Simulation summary

[DFT-r2SCAN] Ba4CaSe5 (I4/mmm) (remark: without LO-TO splitting): highest Γ-point phonon frequency = 200 cm⁻¹
[DFT-r2SCAN] Sc3Se2O2 (C2/m) (remark: without LO-TO splitting): highest Γ-point phonon frequency = 410 cm⁻¹
[DFT-r2SCAN] Ti3MoIr2 (Cmmm) (remark: without LO-TO splitting): highest Γ-point phonon frequency = 296 cm⁻¹
[DFT-r2SCAN] AgCNS (C2/c), shear strain of +1.5% between the [010] and [100] directions (remark: doubtful: it relaxed to a cell whose proportions differ from the given one's by over 8%; without LO-TO splitting): highest Γ-point phonon frequency = 2185 cm⁻¹; vs measured: unstrained AgCNS (C2/c): highest zone-centre phonon = 2150 cm⁻¹ (powder, Raman)
[DFT-PBEsol] ScVB4 (P6/mmm) (remark: without LO-TO splitting): highest Γ-point phonon frequency = 863 cm⁻¹
[DFT-PBEsol] B5Bi2As2Sb (R3m), (0001)-plane biaxial strain: -1% (remark: without LO-TO splitting): highest Γ-point phonon frequency = 674 cm⁻¹
[MEAM (force field)] PdCu2 (C2/m), [100] axis strained uniaxially by +2.4% (remark: without LO-TO splitting): highest Γ-point phonon frequency = 204 cm⁻¹
[DFT-r2SCAN] CuPb2As3 (Cc) (remark: without LO-TO splitting): highest Γ-point phonon frequency = 233 cm⁻¹
[DFT-r2SCAN] GaAl2Sb3 (I-4m2), 1.5 GPa (remark: without LO-TO splitting): highest Γ-point phonon frequency = 349 cm⁻¹
[DFT-r2SCAN] ScTaAl4 (F-43m) (remark: without LO-TO splitting): highest Γ-point phonon frequency = 535 cm⁻¹
[r²SCAN+D3(BJ)] CuC4N2H4Cl2 (C2/m) (remark: without LO-TO splitting): highest Γ-point phonon frequency = 3240 cm⁻¹
[MACE-MPA-0+D3(BJ) (machine-learned potential)] Sr3Ca5As4 (C2), shear strain of +3.38% between the [010] and [001] directions (remark: without LO-TO splitting): highest Γ-point phonon frequency = 205 cm⁻¹